First-principles data

Ca2Au17 (space group R-3m); r2SCAN; mean Bader charge (Ca) 1.55 e; mean Bader charge (Au) -0.18 e
tetragonal Hf2Hg (space group I4/mmm, no. 139); r2SCAN; shear modulus 55.8 GPa; Young's modulus 145 GPa; Poisson ratio 0.30; density 14.3 g/cm³; hydrostatic bulk modulus 123 GPa; universal anisotropy index 2.2
tetragonal Mg4PdAl (space group I422, no. 97); r2SCAN; reflectance (450 nm) 72 %; reflectance (550 nm) 75 %; reflectance (633 nm) 77 %; reflectance (650 nm) 78 %
orthorhombic C12H12N2O7 (space group P21212, no. 18); r2SCAN + SOC; valence spin splitting 0.00 meV; conduction spin splitting 0.00 meV
orthorhombic germanium diselenide (space group Ibam, no. 72); GW (G0W0 from r2SCAN); calculated least direct gap 2.50 eV; quasiparticle weight at valence top 0.77; quasiparticle weight at conduction bottom 0.79; calculated band gap with spin-orbit coupling 2.28 eV; calculated least direct gap with spin-orbit coupling 2.50 eV [expt.: GeSe2 (P21/c): band gap 2.5 eV (crystalline), band gap 2.74 eV (at an unstated temperature)]
monoclinic potassium dihydrogen phosphate (space group P21/c, no. 14); HSE06; calculated band gap 7.31 eV [expt.: KH2PO4 (tetragonal paraelectric, I-42d): band gap 7.6 eV]
trigonal Cs3Rb(TeO3)2 (space group P-3m1, no. 164); r2SCAN+rVV10; electron density of states mass 2.5 m_e; effective density of conduction states at 300 K 9.8e+19 per cm³; distance to the next conduction band 0.69 eV; hole mass 4.6 m_e; hole density of states mass 9.9 m_e; effective density of valence states at 300 K 7.8e+20 per cm³
Pb5O4(SO4) (space group P21/c); HSE06; calculated band gap 3.44 eV
orthorhombic Sc5GeSb2 (space group Pnma, no. 62); r2SCAN; field gradient Vzz (Ge) 4.53 ×10²¹ V/m²; field gradient's asymmetry (Ge) 0.14; quadrupole coupling size (Ge) 21.5 MHz; highest NQR line (Ge) 3.57 MHz; field gradient Vzz (Sb) -4.48 ×10²¹ V/m²; field gradient's asymmetry (Sb) 0.91
tetragonal La10US16 (space group P-4, no. 81); r2SCAN; sizes of spin moments (with spin-orbit coupling, U) 2.49 μB; net spin moment (with spin-orbit coupling) 3.02 μB per formula unit
Co2Ti3W(PO4)6 (space group R3); r2SCAN+U; formation energy -2.53 eV per atom
monoclinic Ti2CuSi2 (space group C2/m, no. 12); r2SCAN; electrons per atom (filled shells, Ti 3d) 3.0; band centre from the Fermi level (filled shells, Ti 3d) -1.77 eV; electrons per atom (filled shells, Cu 3d) 9.6; band centre from the Fermi level (filled shells, Cu 3d) -4.34 eV; electrons per atom (filled shells, Si 3p) 3.2; band centre from the Fermi level (filled shells, Si 3p) -3.79 eV